Calculated properties

In₃Lu (Pm3̄m)
functional: PBEsol+SOC
remark: doubtful
⟨vF⟩: 7.071 10⁵ m/s

Al₂CoCu (P4/mmm), +3% uniaxial strain along [001]
functional: DFT-PBE
strain averaged over the two transverse directions: -1.113 %

Ba₃BiCa₃GaO₂ (P4̄m2)
functional: DFT (LDA)
formation enthalpy: -1.6 eV atom⁻¹

α-elemental gallium
functional: SevenNet-0 (machine-learned potential)
remark: doubtful: it relaxed to a cell whose proportions differ from the given one's by over 8%
average volume per atom: 20 Å3/atom
expt.: volume = 19.59 Å³/atom (diffraction)

HfO₆Pb₂Ti (Fm3̄m), -1.5% biaxial strain in the (001) plane
functional: PET-MAD-S 1.6+D3(BJ) (machine-learned potential)
energy difference ΔE with respect to the unstrained lattice: 6.926 meV atom⁻¹
mean in-plane normal stress in the tension-positive convention: -5.863 GPa

S₂SeTe₂Zn₅ (C222₁)
functional: DFT-PBE
formation enthalpy: -0.6 eV atom⁻¹

Na2SeO (P31m)
functional: DFT-PBE
calculated density: 2.899 g/cm^3
average distance from each atom to its closest neighbor: 2.108 Å
unit-cell parameter a: 7.515 Å
cell parameter along the c axis: 4.952 Å
average distance from the Se site to the atoms in its nearest-neighbour shell: 1.877 Å

antifluorite K2Se (Fm-3m)
functional: PET-MAD-S 1.6+D3(BJ) (machine-learned potential)
remark: without LO-TO splitting
highest phonon wavenumber at q = 0 (without LO–TO splitting): 130 1/cm

Pb₄SSe₃ (Imma)
functional: DFT-PBE
remark: doubtful: it includes the strain energy of another functional's geometry
total-energy difference E − E(ordered Pmm2): -0.756 meV atom⁻¹

ZrCl₄ (zirconium(IV) chloride) (P2/c), at 4 GPa
functional: PBE+D3(BJ)
remark: doubtful
hole effective mass mh* harmonically averaged over directions: 1.246 m_e

AgAlO2 (Pna21), +2.4% biaxial strain in the (010) plane, other dimensions held
functional: DFT-PBEsol
remark: doubtful
static dielectric constant: 11

Ga₂LaO₆Y (P4/mmm)
functional: DFT-r2SCAN
theoretical bandgap: 3.6 eV